Computed values

- triclinic CsBe$_{2}$(HPO$_{4}$)(PO$_{4}$) [#2]: r²SCAN volume per atom 12 Å^3/atom
- tetragonal intermetallic LaMg$_{2}$Ag$_{3}$ [#123]: r²SCAN volume per atom 21 Å^3/atom
- LiCrV(P2O7)2 [P1]: r²SCAN+U volume per atom 12 Å^3/atom
- monoclinic intermetallic PtAg$_{6}$Au$_{5}$ [#12]: r²SCAN volume per atom 17 Å^3/atom
- monoclinic potassium lithium yttrium fluoride KLiYF$_{5}$ [#14]: r²SCAN volume per atom 14 Å^3/atom
- tetragonal intermetallic NbPt$_{6}$Ag [#123]: r²SCAN volume per atom 16 Å^3/atom
- Cs2LiAlBi2 [Ibam]: r²SCAN+rVV10 volume per atom 36 Å^3/atom
- monoclinic strontium scandium aluminum oxide Sr$_{3}$ScAl$_{2}$O$_{8}$ [#15]: r²SCAN volume per atom 14 Å^3/atom
- Ag2VBr6 [C2/c]: r²SCAN+U+rVV10 volume per atom 32 Å^3/atom
- rhombohedral silver bismuth tin selenide Ag$_{2}$BiSnSe$_{4}$ [#160]: r²SCAN volume per atom 24 Å^3/atom
- Sc2Mg [Cmcm]: r²SCAN volume per atom 24 Å^3/atom
- hexagonal niobium gallium tin carbide Nb$_{4}$GaSnC$_{2}$ [#187]: r²SCAN volume per atom 15 Å^3/atom
- orthorhombic TlAgTeO$_{3}$ [#45]: r²SCAN+rVV10 volume per atom 17 Å^3/atom
- La6Ag3Au [P21/m]: r²SCAN volume per atom 30 Å^3/atom
- hexagonal platinum indium antimonide Pt$_{2}$InSb [#187]: r²SCAN volume per atom 20 Å^3/atom
- monoclinic Pd$_{8}$Ge$_{2}$Se [#12]: r²SCAN volume per atom 15 Å^3/atom
- BaIn3Ga [I4mm]: r²SCAN volume per atom 28 Å^3/atom
- hexagonal intermetallic Cs$_{2}$RbBi [#194]: r²SCAN+rVV10 volume per atom 54 Å^3/atom
- Sr2Mg3Ir2 [C2/m]: r²SCAN volume per atom 24 Å^3/atom
- Ba6Ga5N [R-3c]: r²SCAN volume per atom 32 Å^3/atom
- NaWF6 [P-1]: r²SCAN+U+rVV10 volume per atom 14 Å^3/atom
- monoclinic C$_{12}$H$_{12}$Cl$_{2}$N$_{2}$Pt [#15]: r²SCAN+rVV10 volume per atom 10 Å^3/atom
- CsTlTe2 [I4/mcm]: r²SCAN+rVV10 volume per atom 39 Å^3/atom
- rhombohedral Sb$_{4}$Te$_{3}$ [#166]: r²SCAN+rVV10 volume per atom 32 Å^3/atom; vs experiment: volume 31.50 Å³/atom (293 K, diffraction)